When CuBe$_5$ in No. 216 is calculated with OFR2, the formation energy from the elements is -0.06 eV per atom.
We ran r²SCAN on HgMg3S2Te2 in P3m1 and found that its formation energy from the elements is -1.02 eV per atom.
We ran SevenNet-0 (machine-learned potential) on Hf$_4$SiP in No. 97 and found that its bulk modulus is 167 GPa.
When GaAl3As3Sb in Cm is calculated with GFN1-xTB (tight binding), the lowest ω$_{opt}$(Γ) (< 0 if imaginary) is 10.88 cm-1.
When Ga4AlP5 in Imm2 is calculated with PET-OMat-S (machine-learned potential) (remark: without LO-TO splitting), the top zone-centre optical mode is 430 cm-1.
We ran SevenNet-0+D3(BJ) (machine-learned potential) on SiO2 in C2 (-2.4% biaxial strain in the (010) plane) (remark: without LO-TO splitting) and found that its top zone-centre optical mode is 1176 cm-1. Experimentally, unstrained SiO2 (rutile (stishovite), P42/mnm) has a highest zone-centre phonon of 967 cm⁻¹ (Raman scattering).
When Co$_2$LaGeP in No. 107 is calculated with r²SCAN, the N(E) within ~0.2 eV of E$_F$ is 0.509 states/eV per atom, the spin polarization near E$_F$ is -3.12 %, the highest spin moment of any atom is 0.911 μ_B, the direction-averaged Drude plasma frequency is 4.005 eV, the free-carrier plasma energy in the ab plane is 3.545 eV and the ω$_p$ ∥ c is 4.795 eV.
When Pb$_3$ZnTe$_4$ in No. 160 is calculated with GGA-PBEsol (remark: without LO-TO splitting), the top zone-centre optical mode is 179 cm-1.
When Mg$_2$SiTeSe$_3$ in No. 8 is calculated with r²SCAN, the static k value is 7.4.
When Cd2Zn3S2Se3 in Imm2 (+1.5% biaxial strain in the (001) plane, other dimensions held) is calculated with r²SCAN, the energy difference ΔE with respect to the unstrained lattice is 4.324 meV per atom and the average in-plane stress (tensile positive) is 1.893 GPa.
When CsHF in No. 12 (pressurized to 1.5 GPa) is calculated with PET-OMat-S (machine-learned potential), the mean atomic volume is 21.4 Å³/atom.
When Hf4AgN2S in P-6m2 is calculated with BLYP, the mean atomic volume is 16.0 Å³/atom.